tetragonal indium(II) oxide (InO) [I4/mmm]; HISS; average volume per atom: 17.8 Å³/atom
tetragonal Co2CaSiP [I4mm]; LDA; average volume per atom: 13.5 Å³/atom
anatase hafnium dioxide, at a pressure of 6 GPa; PBEsol; average volume per atom: 13.4 Å³/atom [experiment: HfO2 (P21/c) at ambient pressure: volume = 11.53 Å³/atom (diffraction)]
orthorhombic CaNaClBr2 [Cmcm]; LDA; average volume per atom: 25.8 Å³/atom
NbW4Mo [C2/m]; HSE06; average volume per atom: 16.0 Å³/atom
tetragonal GeNb2GaSb2 [P-4m2]; HSE06; average volume per atom: 18.8 Å³/atom
tetragonal PdTi [P4/nmm]; GAM (remark: doubtful: it relaxed to a cell whose proportions differ from the given one's by over 8%); average volume per atom: 16.3 Å³/atom [experiment: PdTi (Pm-3m): volume = 16.08 Å³/atom (diffraction)]
PdPbF6 [R-3]; PBEsol (remark: doubtful: two programs disagree under PBEsol); average volume per atom: 16.2 Å³/atom
rhombohedral AlLuGa2S6 [R3]; HSE06; average volume per atom: 19.5 Å³/atom
orthorhombic Ga5Sb3Te3 [Pmm2]; PET-MAD-S 1.6 (machine-learned potential); average volume per atom: 30.5 Å³/atom
orthorhombic Cu2SrSi2 [Fmmm]; PBEsol; average volume per atom: 16.9 Å³/atom [experiment: Cu2SrSi2 (I4/mmm): volume = 17.64 Å³/atom (diffraction)]
monoclinic Cu2MgGeTe3Se [Cm]; HSE06; average volume per atom: 27.1 Å³/atom